{"compound": "GaB3N2P2", "system": "sheet, -1% uniaxial strain in its plane, at right angles to a shortest lattice vector", "method": "HSE06 hybrid DFT", "calculated E_gap [eV]": 2.60}
{"compound": "CdMg₇S₆Se₂", "space_group": "P3m1", "system": "(0001)-plane biaxial strain: +3%", "method": "r2SCAN meta-GGA", "calculated E_gap [eV]": 2.88}
{"compound": "Fe₈Li₃ZnGe₄", "space_group": "I4/mmm", "method": "HSE06 hybrid DFT", "remark": "doubtful: the cell isn't fully relaxed", "calculated E_gap [eV]": 0.00}
{"compound": "In4AlPAs4", "space_group": "Cm", "system": "+1% biaxial strain in the (001) plane", "method": "HSE06 hybrid DFT", "calculated E_gap [eV]": 0.92}
{"compound": "Co₂Sb₃", "space_group": "R3̄c", "system": "at the lattice parameters of Mo₂Sb₃", "method": "HSE06 hybrid DFT", "calculated E_gap [eV]": 0.00}
{"compound": "silver (Ag)", "system": "+1.5% equibiaxial strain in (111), other strain components zero", "lab value": "unstrained Ag (Fm-3m): band gap 0 eV (a metal, no gap)", "method": "LAK", "calculated E_gap [eV]": 0.00}
{"compound": "Pr₂Zr₂O₅S₂", "space_group": "I4/mmm", "system": "(001)-plane biaxial strain: +1.5%", "method": "HSE06 hybrid DFT", "calculated E_gap [eV]": 3.17}
{"compound": "BaRu₂Ge₂", "space_group": "Fddd", "system": "P = 1.5 GPa", "method": "r2SCAN meta-GGA", "calculated E_gap [eV]": 0.00}
{"compound": "4BS (Pb₅SO₈)", "system": "+2% equibiaxial strain in (001), other strain components zero", "method": "HSEsol+SOC", "calculated E_gap [eV]": 3.17}
{"compound": "C₂₀H₁₀N₄O₂", "space_group": "P1̄", "system": "P = 1 GPa", "method": "HSE06+D3(BJ)", "calculated E_gap [eV]": 1.79}
{"compound": "Nb₅VRhNi", "space_group": "Pmm2", "method": "HISS", "calculated E_gap [eV]": 0.00}
{"compound": "CaRhFeAsP", "space_group": "Imm2", "system": "shear strain of +0.75% between the [010] and [001] directions", "method": "GGA-PBEsol", "remark": "doubtful: it relaxed to a cell whose proportions differ from the given one's by over 8%", "calculated E_gap [eV]": 0.00}
{"compound": "MgGa3", "space_group": "Pm-3m", "method": "HSE06 hybrid DFT", "calculated E_gap [eV]": 0.00}
{"compound": "SrBi₂O₆", "space_group": "P3̄1m", "system": "P = 7.5 GPa", "lab value": "SrBi2O6 (P-31m) at ambient pressure: optical gap 1.93 eV (diffuse reflectance)", "method": "AM05", "calculated E_gap [eV]": 1.59}
{"compound": "C₂H₆Cl₅SeTa", "space_group": "Cmc2₁", "system": "(001)-plane biaxial strain: +2%", "method": "HSE06+D3", "calculated E_gap [eV]": 3.35}
{"compound": "TiBr₂Cl", "space_group": "Amm2", "system": "(100)-plane biaxial strain: -0.5%", "method": "HSE06+D3", "calculated E_gap [eV]": 1.70}